Simulation summary

crystal & space group & case & theory & result & experiment \\
\hline
Cd3HgZn2Te6 & P3m1, no. 156 & pressurized to 0.5 GPa & DFT-HSE06 & calculated lowest direct band-gap energy E_dir 1.107 eV & - \\
ordered InP0.2As0.8 & Imm2, no. 44 & - & HISS+SOC & calculated lowest direct band-gap energy E_dir 0.878 eV; reciprocal of the direction-averaged inverse hole effective mass 0.111 m0 & - \\
AgAuCl4 & C2/c & - & HSE06+D3(BJ) & calculated lowest direct band-gap energy E_dir 1.951 eV & - \\
stannite Cu2CdSiTe4 & - & - & DFT-HSE06 & calculated lowest direct band-gap energy E_dir 1.282 eV & - \\
Be2Zn3Se4Te & R3m, no. 160 & - & M06-SX & calculated lowest direct band-gap energy E_dir 2.667 eV & - \\
NaGaAs & C2/m, no. 12 & - & MN15-L & calculated lowest direct band-gap energy E_dir 0.763 eV & - \\
MgGeSb2 & I-42d, no. 122 & - & DFT-HSE06 & calculated lowest direct band-gap energy E_dir 0.943 eV & - \\
SrTiN2 & R-3m & on the lattice of SrHfN2 & evGW0@r2SCAN & calculated lowest direct band-gap energy E_dir 1.414 eV & unstrained SrTiN2 (P4/nmm): band gap 1.63 eV (polycrystal, optical absorption edge) \\